Q: What does DFT-r2SCAN give for ZrCuSi in I4/mmm?
A: The calculated bandgap energy is 0.0 eV.

Task: estimate the DFT-HSE06 result for NaSbS2 in Pc.
Answer: calculated bandgap energy 1.6 eV
In experiments on NaSbS2 (monoclinic, C2/c), the band gap is 1.73 eV (powder, 300 K, UV-Vis diffuse reflectance).

Task: estimate the r²SCAN+rVV10 result for CsGaSe3 (cesium gallium selenide) in #14.
Answer: calculated bandgap energy 2.1 eV
Experimentally, it has a band gap of 2.17 eV (monoclinic, one-dimensional chains with diselenide units, powder, UV/vis diffuse reflectance).

Task: estimate the HSE06+D3 result for Cd2SBr2 in #166.
Answer: calculated bandgap energy 2.9 eV

Q: What does rev-vdW-DF2 give for Zr2Te3Br in #156?
A: The calculated bandgap energy is 0.0 eV.

Q: What does an optimally tuned hybrid with spin-orbit coupling give for In2Ga4O9 (indium gallium oxide) in #193?
A: The calculated bandgap energy is 4.2 eV.

Q: What does DFT-HSE06 give for BaPbAl4O8 in Imm2?
A: The calculated bandgap energy is 5.7 eV.

Task: estimate the DFT-HSE06 result for Na2HfSe3 in C2/m.
Answer: calculated bandgap energy 2.4 eV

Q: What does rev-vdW-DF2 give for NbBr2F2 in Cmmm?
A: The calculated bandgap energy is 0.4 eV.

Task: estimate the DFT-HSE06 result for ordered MoTe0.5Se1.5 in #156.
Answer: calculated bandgap energy 1.2 eV
Experimentally, MoTe0.5Se1.5 (alloy, P63/mmc) has an optical gap of 1.42 eV (1 layer, photoluminescence peak).

Q: What does G0W0 with spin-orbit coupling give for rhombohedral cesium lead fluoride?
A: The calculated bandgap energy is 5.3 eV.

Task: estimate the PBE0 result for Na2SrTa2O7 (sodium strontium tantalum oxide) in #139.
Answer: calculated bandgap energy 4.5 eV

Q: What does r²SCAN+rVV10 give for SrBe(CO3)2 in #5?
A: The calculated bandgap energy is 5.8 eV.

Task: estimate the GW (G0W0@r²SCAN) result for cubic boron arsenide in #216.
Answer: calculated bandgap energy 2.1 eV
In the lab, it shows a band gap of 1.82 eV (zincblende).

Q: What does DFT-HSE06 give for Lu2O2S (lutetium oxysulfide) in #164?
A: The calculated bandgap energy is 4.2 eV.
In the lab, Lu2O2S (P-3m1) shows an optical gap of 4.48 eV (at an unstated temperature, by diffuse reflectance, on a powder).

Task: estimate the DFT-HSE06 result for Cs2O (cesium oxide) in #166.
Answer: calculated bandgap energy 1.6 eV
As measured, it has a band gap of 2.0 eV (approximate).

Q: What does r²SCAN+D4 give for PtS2Cl6 in #2?
A: The calculated bandgap energy is 2.0 eV.

Q: What does DFT-r2SCAN give for CaBeF4 (calcium fluoroberyllate) in #141?
A: The calculated bandgap energy is 8.9 eV.

Task: estimate the DFT-HSE06 result for TlGeI2Br in #8.
Answer: calculated bandgap energy 1.0 eV

Task: estimate the DFT-r2SCAN result for the Li-Ba-Cd compound Li6Ba2Cd in #123.
Answer: calculated bandgap energy 0.0 eV

Q: What does r²SCAN+D4 give for TeCl2F2 in P-421m?
A: The calculated bandgap energy is 4.3 eV.

Q: What does r²SCAN+rVV10 give for GeH4 (germane) in #217?
A: The calculated bandgap energy is 6.8 eV.

Q: What does DFT-r2SCAN give for the Ru-Ir compound RuIr in #187?
A: The calculated bandgap energy is 0.0 eV.

Q: What does r²SCAN+rVV10 give for RbI2Cl in R3m?
A: The calculated bandgap energy is 1.8 eV.

Q: What does GW (G0W0@r²SCAN) give for K3VO4 (potassium orthovanadate) in #121?
A: The calculated bandgap energy is 6.1 eV.

Task: estimate the DFT-HSE06 result for Sr2SmTaO6 in P21/c (remark: 4f levels left out).
Answer: calculated bandgap energy 5.4 eV

Q: What does DFT-r2SCAN give for KC2O3F3 in #6?
A: The calculated bandgap energy is 6.7 eV.

Q: What does r²SCAN+rVV10 give for K2HfCl6 (potassium hexachlorohafnate) in #87?
A: The calculated bandgap energy is 4.6 eV.

Task: estimate the DFT-HSE06 result for NaZn2InTe4 (sodium zinc indium telluride) in #121.
Answer: calculated bandgap energy 1.9 eV

Q: What does DFT-HSE06 give for the K-Bi compound KBi in #63?
A: The calculated bandgap energy is 0.0 eV.

Q: What does DFT-r2SCAN give for Zr2Tc in Cmcm?
A: The calculated bandgap energy is 0.0 eV.

Task: estimate the DFT-r2SCAN result for α-magnesium hydride in #136.
Answer: calculated bandgap energy 4.4 eV